With vdW-DF3-opt2, we obtain for Bi2Ge2S5 in P-3m1 a density of 5.75 g/cm³ and an energy above competing phases of 40 meV/atom. With PBEsol ΔSCF, scaled to measurement, we obtain for monoclinic LuGdRb2O4 in P2/m an estimated energy of Ce³⁺'s lowest 4f-5d absorption of 2.29 eV. With r2SCAN, we obtain for YMg2Au in Cmcm a density of 6.10 g/cm³, an energy above competing phases of 13 meV/atom, a cohesive energy of 3.29 eV/atom and a states at Fermi level of 0.58 per eV per atom. Calculations on rhombohedral K4B9C14N5 in R3 with r2SCAN yield a formation energy of -0.53 eV/atom. Calculations on monoclinic ZnBeSi2As4 in Pc with r2SCAN yield a volume of 20.2 Å³/atom. Calculations on cubic TaTlO3 in Pm-3m with PBEsol yield a shear modulus of 110 GPa and a Young's modulus of 281 GPa. With r2SCAN, we obtain for tetragonal Sc12BaS14 in P4/mmm a density of 3.55 g/cm³, an energy above competing phases of 36 meV/atom, a cohesive energy of 5.54 eV/atom and a states at Fermi level of 0.31 per eV per atom. With HSE06, we obtain for rhombohedral MgCN2 in R-3m a net magnetic moment of 0.00 μB/atom.